With GGA-PBE, we obtain for PtAg (P4/mmm) an elastic Debye temperature of 218.8 K.

With LDA, we obtain for ScNi2Si2 (I4/mmm) a density of states within about 0.2 eV of the Fermi level of 0.684 states/eV per atom.

When LuRu (Pm-3m) is measured, a = 3.329 Å (diffraction). Calculations on LuRu (Pm-3m) with GGA-PBEsol yield a lattice constant a of 3.290 Å, a density of 12.88 g/cm³ and a mean distance to the nearest neighbour of 2.849 Å.

When ZnTe (F-43m) is measured, the volume is 28.22 Å³/atom (diffraction). Calculations on NaCl-type ZnTe with LDA yield a volume of 22.3 Å³ per atom.